First-principles data

rev-vdW-DF2 predicts that TiAgAu in I4mm, #107 (remark: doubtful: it includes the strain energy of another functional's geometry) has a formation energy of -0.24 eV per atom.
PET-OMat-S (machine-learned potential) gives Cr3N in P6_322, #182 a formation energy of -0.29 eV per atom.
GGA-PBEsol gives ErAlO3 in R-3c a formation energy of -3.31 eV per atom.
DFT-LDA predicts that CsRb3Se2 in P-4m2 has a formation energy of -1.11 eV per atom.
r²SCAN predicts that ordered Hf0.5Ti0.5SeTe in Pm, #6 (remark: doubtful: it includes the strain energy of another functional's geometry) has a formation energy of -1.16 eV per atom.
DFT-LDA predicts that CdBr3 in C2, #5 (remark: doubtful: it includes the strain energy of another functional's geometry) has a formation energy of -0.87 eV per atom.
PET-OMat-S (machine-learned potential) gives YAu5 in P-62m a formation energy of -0.46 eV per atom.
SOGGA predicts that In5P3As2 in I-4m2 has a formation energy of -0.15 eV per atom.
vdW-DF2 predicts that ordered Cs0.5K0.5CdAs0.75P0.25 in Cm, #8 (remark: doubtful: it includes the strain energy of another functional's geometry) has a formation energy of -0.51 eV per atom.
PET-OMAD-S (machine-learned potential) predicts that Y2PdRh in P4/mmm, #123 has a formation energy of -0.85 eV per atom.
GGA-PBEsol gives TaNbMo3 in R3m, #160 a formation energy of -0.14 eV per atom.
r²SCAN gives ordered Ga0.75Al0.25P0.5As0.5 in R3m, #160 a formation energy of -0.53 eV per atom.
vdW-DF3-opt1 predicts that NbWB2 in Amm2 has a formation energy of -0.61 eV per atom.
r²SCAN-L predicts that SnGe2Si2 in R3m (remark: doubtful: it includes the strain energy of another functional's geometry) has a formation energy of 0.10 eV per atom.
LAK gives ordered Hf0.5Ti0.5O2 in P-42_1m, #113 (remark: doubtful: it includes the strain energy of another functional's geometry) a formation energy of -3.65 eV per atom. In the lab, HfTiO4 (orthorhombic alpha-PbO2 type, disordered, Pbcn) shows a formation enthalpy of -2034 kJ/mol (powder, 298 K, oxide-melt solution calorimetry with tabulated oxide enthalpies).
GGA-PBEsol predicts that Ti4TaCu3 in P4/mmm, #123 has a formation energy of -0.03 eV per atom.
GGA-PBEsol gives YGaAlAs3 in C2221 a formation energy of -0.46 eV per atom.
r²SCAN gives InAlGa2P4 in Amm2 a formation energy of -0.52 eV per atom.
RPA@PBEsol predicts that L21 VCo2Al (remark: doubtful: it includes the strain energy of another functional's geometry) has a formation energy of -0.39 eV per atom.
r²SCAN+rVV10 predicts that Ge3Sb2S6 in R3m, #160 has a formation energy of -0.25 eV per atom.
GGA-PBEsol predicts that Ga5NP3As in Imm2, #44 has a formation energy of -0.29 eV per atom.
SCAN predicts that Pt6AuAs in Fm-3m has a formation energy of 0.02 eV per atom.
MACE-MPA-0 (machine-learned potential) predicts that Cu2FeCl4 in I-42m, #121 has a formation energy of -0.63 eV per atom.
DFT-LDA gives ordered Sr0.5Ca0.5SnO3 in Imm2, #44 (remark: doubtful: it includes the strain energy of another functional's geometry) a formation energy of -2.63 eV per atom.
r²SCAN gives MgZrCo in Cmcm, #63 a formation energy of -0.13 eV per atom.
GGA-PBEsol predicts that TiVMoCo in F-43m, #216 has a formation energy of -0.22 eV per atom.
r²SCAN-L gives Mg4CdZnO6 in C2/m, #12 (remark: doubtful: it includes the strain energy of another functional's geometry) a formation energy of -2.34 eV per atom.
r²SCAN predicts that MgZnPtO4 in Imma, #74 has a formation energy of -1.65 eV per atom.
HSE predicts that CaGaAlS4 in P4/nbm has a formation energy of -1.38 eV per atom.
PBEsol+D3(BJ) gives Ba5Bi2OS in P4/mmm, #123 (remark: doubtful: it includes the strain energy of another functional's geometry) a formation energy of -1.59 eV per atom.
PET-OMAD-S (machine-learned potential) predicts that MgAu2Al in Cm has a formation energy of -0.47 eV per atom.
r²SCAN gives Sc2GaAlN4 in I-4 a formation energy of -1.45 eV per atom.